GeSi5N8 (space group I-4, no. 82) (biaxially strained by -3% in the (001) plane) was studied in GFN1-xTB (tight binding), where its calculated smallest direct gap equals 4.949 eV.

In experiments on Ag2Se (P212121), the band gap is 0.07 eV (approximate). Within DFT-PBE, Ag2Se (space group Pn-3m) is found to have a calculated smallest direct gap of 1.236 eV.

In the lab, HgTe (F-43m) at ambient pressure shows a band gap of 0 eV (a semimetal, at an unstated temperature). HgTe (space group P3221, no. 154) (at p = 0.5 GPa) was studied in MS2, where its calculated smallest direct gap equals 0.603 eV.

Al3In5N8 (space group C2/m, no. 12) was studied in HSE06@PBE, where its calculated smallest direct gap equals 2.344 eV.

Within HSE06@PBE, Al2Ga6NP7 (space group Pm, no. 6) is found to have a calculated smallest direct gap of 1.450 eV.

Within SCAN, SnSi2O6 (space group C222, no. 21) (constrained to the GeSi2O6 lattice) is found to have a calculated smallest direct gap of 3.950 eV.

Experiment gives TiO2 (anatase, I41/amd) a smallest direct gap of 3.5 eV. TiO2-II was studied in r²SCANh, where its calculated smallest direct gap equals 3.965 eV.

When CdS (P63mc) is measured, the band gap is 2.42 eV (bulk). Within DFT (LDA), hexagonal CdS is found to have a calculated smallest direct gap of 1.229 eV.

Sc2TaNbO8 (space group P2) was studied in DFT-HSE06, where its calculated smallest direct gap equals 5.242 eV.

Cd2Ca2O3S (space group P4/mmm, no. 123) was studied in optB88-vdW (remark: doubtful: the gap is so narrow that the bands may be crossed or inverted), where its calculated smallest direct gap equals 0.500 eV.

Al2ZnO4 (space group Fd-3m, no. 227) (constrained to the ZnGa2O4 lattice) was studied in DFT (LDA), where its calculated smallest direct gap equals 3.291 eV.

Within HSE06@PBE, Cd3STe2 (space group Cm, no. 8) (biaxially strained by -1.2% in the (001) plane) is found to have a calculated smallest direct gap of 0.929 eV.